| Compound | Symmetry | System | expt. | Functional | Average volume per atom [Å³ per atom] |
|---|---|---|---|---|---|
| AlBAs2 | R3m, rhombohedral | -0.75% (0001) biaxial strain | - | PET-OMAD-S (machine-learned potential) | 18.0 |
| wurtzite ZnO | P63mc | +1.2% biaxial strain in the (0001) plane | unstrained ZnO (P63mc): volume 11.90 Å³/atom (298 K, diffraction) | SevenNet-l3i5 (machine-learned potential) | 12.6 |
| ZnGeN2 (zinc germanium dinitride) | R-3m, rhombohedral | - | ZnGeN2 (Pna21): volume 11.40 Å³/atom (diffraction) | DFT-PBEsol | 9.5 |
| Ni2CaSi2 | I4/mmm, tetragonal | - | - | PET-OMAD-S (machine-learned potential) | 14.9 |
| GaInN2 | P-4m2, tetragonal | -1% (110) biaxial strain | - | SevenNet-l3i5+D3(BJ) (machine-learned potential) | 13.4 |
| CaSrS2 | P4/mmm, tetragonal | - | - | DFT-PBEsol | 24.7 |
| CsCl-type HgMg | - | - | volume 20.35 Å³/atom (diffraction) | DFT (LDA) | 19.6 |
| LaYSn6 | Fm-3m | - | - | PET-OMAD-S (machine-learned potential) | 25.9 |
| KH (potassium hydride) | Fm-3m, cubic | - | volume 23.15 Å³/atom (diffraction) | DFT-PBEsol | 21.7 |
| L12 In3Y | - | +1% (001) biaxial strain | unstrained In3Y (Pm-3m): volume 24.33 Å³/atom (diffraction) | DFT-PBEsol | 24.1 |
| ZnBeS2 | P-4m2, tetragonal | uniaxial strain ∥ [100]: -0.5% | - | PET-OMat-S (machine-learned potential) | 17.1 |
| D022 hafnium trialuminide | - | - | - | RPBE | 17.7 |
| fcc copper | - | at p = 3 GPa | Cu (Fm-3m) at ambient pressure: volume 11.60 Å³/atom (diffraction) | DFT-PBEsol | 11.2 |
| CaC2 | I4/mmm | at 5 GPa | CaC2 (P-1) at ambient pressure: volume 16.32 Å³/atom (diffraction) | PET-MAD-S 1.6 (machine-learned potential) | 14.9 |
| BeTe | F-43m | at 6 GPa | - | DFT-PBEsol | 20.3 |
| CdY | Pm-3m, cubic | - | volume 25.72 Å³/atom (diffraction) | DFT (LDA) | 24.1 |